Computed values

## spinel zinc gallate (Fd-3m), Re_Ga center, dopant: Re, 6.25%
r2SCAN meta-GGA results
lattice parameter a: 8.360 Å
average distance from the impurity site to the 6 nearest atoms: 2.073 Å
relative change in volume per atom: 1.136 %

## Y3In3Ga2N8 (Pm), neutral In-on-Y antisite (site 3 of 3), 32-atom cell
HSE06 hybrid DFT results
calculated widest band gap in the vicinity of the Fermi level: 1.643 eV
calculated occupied-unoccupied gap: 1.643 eV

## wurtzite CdTe (P63mc), Ta substituting for Cd, 1 in 18
HSE03 results
remark: doubtful
calculated widest band gap in the vicinity of the Fermi level: 0.703 eV
observed: CdTe (P63mc): band gap 1.47 eV (film, UV-Vis absorption)

## La3In2Ge(10-10) surface (P-3m1), 9.3 Å thick layer
vdW-DF3-opt1 results
N(E) within ~0.2 eV of EF: 1.090 states/eV per atom

## full-Heusler MnFe2Si, Co_Mn center, 1 in every 8 substituted
r2SCAN-L results
N(E) within ~0.4 eV of EF: 0.841 states/eV per atom
spin polarization around the Fermi energy: 58.53 %
M_tot per cell: 24.92 μ_B
largest single-site spin moment (m_max): 2.384 μ_B

## MgCr6P4 (P-6m2), neutral Cr-on-P antisite (9-fold site), 33-atom cell, from the pure elements
DFT-LDA results
remark: doubtful: it includes the strain energy of another functional's geometry
formation energy: 3.02 eV

## Al5NAs3Sb (Cm), Te_As center (site 1 of 3), 1 in every 18 substituted
vdW-DF-cx results
remark: doubtful: it includes the strain energy of another functional's geometry
substitutional energy: 0.57 eV

## SrTcO3(100) surface (C2/m), 12.2 Å thick layer
HISS results
calculated Eg: 2.17 eV